DFT results

compound	space group	measured	theory	result
Cs2NiSbAs	P21/m	-	r²SCAN	magnetic moment per atom 0.00 Bohr magnetons per atom
Ra2SrAg3Sb3	P6_322, no. 182	-	r²SCAN+rVV10	enthalpy of formation -0.83 eV atom⁻¹
BaPbO2	Pmn21	-	rev-vdW-DF2	cell volume per atom 19.7 A^3/atom
Rh3B	P6_322, no. 182	-	r²SCAN	cell volume per atom 12.5 A^3/atom
Sc2MoCo3Sb3	P3m1, no. 156	-	GGA-PBE	enthalpy of formation -0.50 eV atom⁻¹
Ag2VO4	Imma, no. 74	-	r²SCAN	density ρ 5.97 g/cc; energy relative to the most stable decomposition products 40 meV atom⁻¹; cohesive energy per atom 4.46 eV atom⁻¹
Eu2H3Br	P-3m1, no. 164	-	r²SCAN+U, with Eu²⁺ and U = 5 eV	lowest-lying empty 4f level position calculated with r2SCAN + Hubbard U 8.4 eV; position of the highest occupied 4f level (r2SCAN+U) -2.0 eV
Cs2AgCuBr5	P4/mmm, no. 123	-	r²SCAN+rVV10	theoretical band-gap energy 0.00 eV
Sr3Bi2Te3	Pmn21	-	r²SCAN+rVV10	enthalpy of formation -1.48 eV atom⁻¹
U3Rh3Ga8	Imm2, no. 44	-	r²SCAN	density ρ 10.44 g/cc; energy relative to the most stable decomposition products 48 meV atom⁻¹; cohesive energy per atom 4.51 eV atom⁻¹; DOS at the Fermi level 0.64 per eV per atom
LaCo2As2	I4/mmm, no. 139	net moment 0.176 μB/atom (with 1.98 Co atoms per formula unit, at 10 K, from the magnetisation in a field, on a polycrystal)	r²SCAN	maximum magnetic moment on an individual atom 1.03 Bohr magnetons; μ_0M_s 0.27 T; spin polarization ratio at the Fermi energy (absolute value) 4 %; energy change from FM to the most stable non-FM ordering 5 meV per magnetic atom
C15 LuIr2	-	-	r²SCAN	modulus of rigidity 101 GPa; modulus of elasticity 265 GPa